Calculated properties

According to PBE, MgRuP2 [R3m, #160] has an enthalpy of formation of -0.1 eV/atom.
At the r2SCAN level, PbVCSn [P3m1, #156] (on the lattice of PbSiCSn) shows a density of states within about 0.2 eV of the Fermi energy of 0.611 states/eV per atom, an average electron speed at the Fermi level of 3.507 10⁵ m/s, a spin polarization around the Fermi energy of -1.73 % and a highest spin magnetic moment among all atomic sites of 1.969 μ_B.
According to rev-vdW-DF2, brucite-type H2FeO2 (remark: without LO-TO splitting) has a highest optical phonon frequency at Γ of 3599 cm⁻¹. Measurements on it find a highest zone-centre phonon of 3624 cm⁻¹ (powder, 295 K, infrared absorption).
According to PET-OMAD-S (machine-learned potential), K5CsS6 [Amm2, #38] has a bulk modulus K of 19 GPa.
According to PBEsol, ScGaAl2N4 [P4mm] has a directional harmonic mean hole mass ⟨1/m_h*⟩⁻¹ of 0.307 m0.
At the r2SCAN level, IrNiGeSi [Pmn21, #31] (remark: doubtful: it includes the strain energy of another functional's geometry) shows an enthalpy of formation of -0.5 eV/atom.
According to r2SCAN+D3(BJ), Ga2AlBAs4 [Pmm2, #25] has a V/N of 24 Å3/atom.
At the r2SCAN level, CaCd2P2 [P-3m1] shows a bulk modulus K of 61 GPa.